Computed values

When Cd₃In₂S₆ in P3m1, no. 156 is calculated with r²SCAN+rVV10, the cell volume per atom is 24.2 A^3/atom.
When AgUCl4 in P3 is calculated with r²SCAN+rVV10, the cell volume per atom is 22.8 A^3/atom.
When SrAg3(PO4)2 in C2/m is calculated with r²SCAN, the cell volume per atom is 13.0 A^3/atom.
When Y₂HfO₅ in Cmcm, no. 63 is calculated with HSE, the cell volume per atom is 15.4 A^3/atom.
When Nb₃In in Pm3̄n, no. 223 is calculated with r²SCAN, the cell volume per atom is 18.7 A^3/atom. In the lab, it shows a volume of 18.64 Å³/atom (diffraction).
We ran GGA-PBE on LiMnAs in P4/nmm, no. 129 and found that its cell volume per atom is 16.4 A^3/atom. In experiments on it, the volume is 18.72 Å³/atom (diffraction).
We ran r²SCAN on UIrZn in P6̄2m, no. 189 and found that its cell volume per atom is 18.7 A^3/atom.
When Mn₅FeAl₂ in P4̄m2, no. 115 is calculated with r²SCAN+rVV10, the cell volume per atom is 13.3 A^3/atom.
When dilithium tetrachlorocuprate (Li₂CuCl₄) in C2/m, no. 12 is calculated with r²SCAN+rVV10, the cell volume per atom is 18.5 A^3/atom.
We ran r²SCAN on Th₂Ir₂In in P4/mbm, no. 127 and found that its cell volume per atom is 23.1 A^3/atom.
When TiAsTe in Immm, no. 71 is calculated with r²SCAN, the cell volume per atom is 20.3 A^3/atom. In the lab, it shows a volume of 20.00 Å³/atom (153 K, diffraction).
We ran HSE on MnCuP in Pnma, no. 62 and found that its cell volume per atom is 14.2 A^3/atom.
When HfSi in Pm-3m is calculated with GGA-PBE, the cell volume per atom is 17.8 A^3/atom. When HfSi (Pnma) is measured, the volume is 16.97 Å³/atom (diffraction).
When Mg₅PbBi₂ in R3̄m, no. 166 is calculated with r²SCAN, the cell volume per atom is 27.5 A^3/atom.
We ran r²SCAN+rVV10 on LiAsSe₂ in P2₁/c, no. 14 and found that its cell volume per atom is 22.3 A^3/atom. Experimentally, LiAsSe2 (Cc) has a volume of 21.74 Å³/atom (100 K, diffraction).
We ran r²SCAN on Er₂CuO₄ in I4/mmm, no. 139 and found that its cell volume per atom is 11.9 A^3/atom.